Computed values

G0W0@r2SCAN predicts that ZrMo2O8 (P-31c) has a theoretical fundamental band gap from G₀W₀ of 5.18 eV.

G0W0@r2SCAN predicts that cubic ZrW2O8 (P2_13) has a theoretical fundamental band gap from G₀W₀ of 6.01 eV. In the lab, it shows a band gap of 4.0 eV.

G0W0@r2SCAN predicts that zinc blende CdSe (F-43m) has a theoretical fundamental band gap from G₀W₀ of 1.73 eV. In the lab, CdSe (F-43m) shows a band gap of 1.71 eV (zinc blende).

G0W0@r2SCAN gives epsilon-MoO3 a theoretical fundamental band gap from G₀W₀ of 3.67 eV. In experiments on MoO3 (Pnma), the optical gap is 3.05 eV.

G0W0@r2SCAN gives CaAl2O4 (P21/m) a theoretical fundamental band gap from G₀W₀ of 8.21 eV.

G0W0@r2SCAN gives Ca2Ge3O8 (C2/m) a theoretical fundamental band gap from G₀W₀ of 5.97 eV.

G0W0@r2SCAN gives Li2TiSiO5 (P4/nmm) a theoretical fundamental band gap from G₀W₀ of 6.45 eV.

G0W0@r2SCAN gives KAlTe2 (I4/mcm) a theoretical fundamental band gap from G₀W₀ of 3.08 eV.

G0W0@r2SCAN predicts that MgZn4Te5 (I-4) (atoms: as cut) has a theoretical fundamental band gap from G₀W₀ of 2.85 eV.

G0W0@r2SCAN predicts that Li2Pb5Cl12 (C2/m) has a theoretical fundamental band gap from G₀W₀ of 4.99 eV.

G0W0@r2SCAN gives Cd5OS4 (I-4m2) a theoretical fundamental band gap from G₀W₀ of 1.94 eV.

G0W0@r2SCAN predicts that gunningite (ZnSO4·H2O) has a theoretical fundamental band gap from G₀W₀ of 8.18 eV.

G0W0@r2SCAN predicts that Rb2PtTe2 (Immm) has a theoretical fundamental band gap from G₀W₀ of 2.10 eV.

G0W0@r2SCAN gives HgAu2Se2 (C2/m) a theoretical fundamental band gap from G₀W₀ of 2.08 eV.

G0W0@r2SCAN gives Si3As4 (I-42m) a theoretical fundamental band gap from G₀W₀ of 0.91 eV.

G0W0@r2SCAN gives BeGeAs2 (I-42d) a theoretical fundamental band gap from G₀W₀ of 1.44 eV.

G0W0@r2SCAN predicts that Cs2Ag2ZrTe4 (C222) has a theoretical fundamental band gap from G₀W₀ of 2.41 eV.

G0W0@r2SCAN gives Ca2Al2O5 (Ima2) a theoretical fundamental band gap from G₀W₀ of 6.40 eV.

G0W0@r2SCAN predicts that alpha-KNO3 (Pnma) has a theoretical fundamental band gap from G₀W₀ of 7.62 eV.

G0W0@r2SCAN gives BaGa2GeSe6 (P1) a theoretical fundamental band gap from G₀W₀ of 3.20 eV. Experiment gives BaGa2GeSe6 (R3) a band gap of 2.38 eV.

G0W0@r2SCAN predicts that YMoB4 (Pbam) has a theoretical fundamental band gap from G₀W₀ of 0.39 eV. When it is measured, the band gap is 0.28 eV (resistivity vs temperature).

G0W0@r2SCAN predicts that Y2Cl3 (C2/m) has a theoretical fundamental band gap from G₀W₀ of 1.50 eV. In experiments on it, the optical gap is 1.14 eV (at room temperature, from optical reflectance, on a pressed powder).

G0W0@r2SCAN gives zinc blende MgTe (atoms: as cut) a theoretical fundamental band gap from G₀W₀ of 4.18 eV. When it is measured, the band gap is 3.5 eV (quoted in the Experimental column of Table 1).

G0W0@r2SCAN gives AgBi5Nb4O18 (Cm) a theoretical fundamental band gap from G₀W₀ of 3.60 eV.